DFT results

* monoclinic Hf$_2$SnBiSb$_2$ (Cm): MACE-MPA-0 (machine-learned potential) transverse speed of sound in a polycrystal 1.954 km/s, elastic Debye temperature 224.2 K
* orthorhombic BaCdF$_4$ (Cmc2$_1$): AM05 (remark: doubtful: it includes the strain energy of another functional's geometry) formation energy -2.96 eV per atom
* Hg8S3SeTe4 (P3m1): PET-OMat-S (machine-learned potential) volume 32.4 Å³ per atom
* monoclinic Li$_2$ThSnSe$_4$ (P2/m), -3% biaxial strain parallel to (001), zero out-of-plane strain: r2SCAN (remark: doubtful) mean electronic relative permittivity 8.325, long-wavelength refractive index (mean over directions) 2.885
* rhombohedral barium titanate (BaTiO$_3$) (R$\bar{3}$): r2SCAN highest zone-centre vibration of the computed cell 692.0 cm⁻¹
* ZnSnO3 (Amm2): PBEsol calculated band gap 0.37 eV [observed: ZnSnO3 (R-3): band gap 3.7 eV (powder, optical absorption)]
* tetragonal CsCl$_2$ (I4/mmm), -1% uniaxial strain parallel to [100]: HSE06 calculated band gap 3.36 eV
* tetragonal Zr$_5$Cd (P4/mmm): PET-MAD-S 1.6 (machine-learned potential) elastic constant C44 50.20 GPa, Poisson's ratio (Hill average) 0.357, longitudinal speed of sound in a polycrystal 3.925 km/s, transverse speed of sound in a polycrystal 1.849 km/s, elastic Debye temperature 218.3 K
* tetragonal Y$_3$O$_4$Br (P4/mmm): r2SCAN volume 17.2 Å³ per atom
* tetragonal BaNi$_2$P$_2$ (I4/mmm): HSE12 (remark: doubtful: it relaxed to a cell whose proportions differ from the given one's by over 8%) density of states within about 0.2 eV of the Fermi level 0.407 states/eV per atom
* tetragonal LiAgSO$_4$ (I$\bar{4}$): PBEsol elastic constant C33 57.06 GPa, elastic constant C44 13.47 GPa, Poisson's ratio (Hill average) 0.387, longitudinal speed of sound in a polycrystal 4.177 km/s, transverse speed of sound in a polycrystal 1.793 km/s, elastic Debye temperature 251.2 K
* tetragonal PtPdAgAl (P4mm): r2SCAN density of states within about 0.2 eV of the Fermi level 0.250 states/eV per atom, mean Fermi velocity 10.04 10⁵ m/s, Drude plasma energy (mean over directions) 6.979 eV, Drude plasma energy (in the basal plane) 6.552 eV, Drude plasma energy (along c) 7.763 eV, resistivity times mean free path, ρλ (mean over directions) 11.37 10⁻¹⁶ Ω m²